When RbCdIrCl6 (space group P312) is calculated with hybrid DFT (HSE06), the calculated band gap is 3.84 eV. We ran DFT (PBEsol) on the neutral N interstitial (N_{i}) in TaFe4Zn (space group F-43m) (24-atom cell, from the pure elements) and found that its defect formation enthalpy ΔHf is 0.91 eV. When a (100)-oriented surface of CsCuCoS2 (space group I-4m2) (3.8 Å film) is calculated with DFT (PBEsol), the average nearest-neighbor distance is 2.388 angstrom, the slab thickness between the outermost nuclei is 4.430 angstrom and the shortest interatomic distance d_min is 2.099 angstrom. We ran DFT (PBEsol) on a (100)-oriented surface of Cd3S2Te (space group Imm2) (4.3 Å film) and found that its electron affinity is 3.65 eV. We ran DFT (r2SCAN) on a Nb-on-Ta substitution (Nb_{Ta}) in A15 Ta3Au (space group Pm-3n) (1 in 24) (remark: doubtful: the average over energy may be far from the value at the Fermi level itself, and can even change the other way) and found that its density of electronic states g(E) within roughly 0.4 eV on either side of the Fermi level is 1.070 states/eV per atom. We ran DFT (PBEsol) on an Al-on-Zn substitution (Al_{Zn}) (site 1 of 2) in ordered Mg0.2Zn0.8 (space group C2/m) (1 in 24) (remark: doubtful) and found that its energy of substitution is -0.01 eV. When a sheet of CdBr2 (space group P63mc) (4 layers) is calculated with rVV10, the electron affinity is 4.76 eV. When the (110) surface of Hf3Au5 (space group P4/mmm) (9.9 Å film) is calculated with DFT (r2SCAN), the average nearest-neighbor distance is 2.814 angstrom, the slab thickness between the outermost nuclei is 7.751 angstrom and the shortest interatomic distance d_min is 2.734 angstrom. When Ca8Cu3Ni (space group Pm) is calculated with DFT (r2SCAN), the calculated band gap is 0.00 eV. We ran PET-MAD-S 1.6+D3(BJ) (machine-learned potential) on SrHN (space group I4mm) and found that its ΔHf is -0.84 eV atom⁻¹. When a Cl-on-I substitution (Cl_{I}) (site 1 of 2) in KScTl2I6 (space group R3) (1 in 18) is calculated with hybrid DFT (HSE06), the energy of substitution is -0.94 eV. We ran DFT (r2SCAN) on CdHgZn4S6 (space group P3m1) and found that its lattice parameter a is 3.908 angstrom and its lattice parameter c is 19.52 angstrom. We ran DFT (r2SCAN) on a (100)-oriented surface of Ba2CdBi2 (space group Cmc21) (7.5 Å film) and found that its ionization potential (IP) is 3.60 eV. When a neutral Br vacancy in RbKBrI (space group P4/mmm) (32-atom cell, from the pure elements) is calculated with DFT (PBEsol), the defect formation enthalpy ΔHf is 4.03 eV. We ran DFT (r2SCAN) on a (001)-oriented surface of Pd5Se2 (space group C2/c) (10.9 Å film) and found that its vacuum work function is 5.04 eV. We ran DFT (r2SCAN) on an Al-on-Ge substitution (Al_{Ge}) in Na2Ga2GeSe6 (space group Fdd2) (1 in 4) and found that its energy of substitution is -0.69 eV. When InGaS2 (space group C2/c) is calculated with DFT (PBEsol), the atomic volume is 23.3 Å^3/atom. We ran DFT (PBEsol) on Ti4C3O (space group Cmmm) and found that its density of electronic states g(E) within roughly 0.4 eV on either side of the Fermi level is 0.317 states/eV per atom. When neutral antisite Ag on the Mg sublattice (Ag_{Mg}) (next to 4 Ag, 8 Ca and 2 Mg) in Ca3Mg2Ag (space group C2/m) (36-atom cell) is calculated with DFT (r2SCAN), the mean radial shift ⟨Δr⟩ of the defect's first neighbours (negative if inward) is -0.016 angstrom and the largest host-atom relaxation distance is 0.158 angstrom. When a Mo-on-Nb substitution (Mo_{Nb}) (15-fold site) in Nb4Cu3 (space group Cmmm) (1 in 16) is calculated with DFT (r2SCAN), the energy of substitution is 0.49 eV. We ran r2SCAN+SOC on a Pt-on-Pd substitution (Pt_{Pd}) in VPd12 (space group Im-3) (4.17% Pt) and found that its density of electronic states g(E) within roughly 0.4 eV on either side of the Fermi level is 1.173 states/eV per atom. When CoPt2Ni3 (space group Cm) is calculated with DFT (PBEsol), the magnetic moment per atom is 0.75 μB per atom. Measurements on TiCo2Sn (Fm-3m) find a volume of 13.96 Å³/atom (diffraction). When L21 TiCo2Sn is calculated with PET-OMat-S (machine-learned potential), the atomic volume is 14.1 Å^3/atom. When a (110)-oriented surface of ordered Pt2Ge0.2Si0.8 (space group C2/m) (10.7 Å film) is calculated with r2SCAN+SOC, the vacuum work function is 5.06 eV. We ran DFT (r2SCAN) on Ni3Sn2Bi (space group Cmcm) and found that its ΔHf is -0.14 eV atom⁻¹. When a (010)-oriented surface of ordered Si0.5Ge0.5 (space group P21/m) (7.8 Å film, hydrogen-capped) is calculated with DFT (PBEsol), the ionization potential (IP) is 4.54 eV. When Pd5Se (space group P-1) is calculated with MS-B86bl, the density of electronic states g(E) within roughly 0.4 eV on either side of the Fermi level is 0.712 states/eV per atom. We ran HSE06+D3(BJ) on NiV2Se6 (space group C2/m) and found that its density of electronic states g(E) within roughly 0.4 eV on either side of the Fermi level is 0.174 states/eV per atom. We ran SevenNet-0 (machine-learned potential) on Cs2BaSrTe2F2 (space group P4mm) and found that its maximum phonon frequency at Γ (simulation cell) is 197.9 cm⁻¹. We ran HSEsol on Ta4N3 (space group Fmmm) and found that its calculated band gap is 0.00 eV. When a (100)-oriented surface of LaPdNiGe2 (space group P4/nmm) (8.4 Å film) is calculated with SevenNet-l3i5 (machine-learned potential), the γ_surf is 0.93 J m⁻². We ran DFT (r2SCAN) on a neutral Al vacancy defect (Vac_{Al}) (site 2 of 3) in FeIr4Al3 (space group P4/mmm) (32-atom cell, from the pure elements) and found that its defect formation enthalpy ΔHf is 2.41 eV.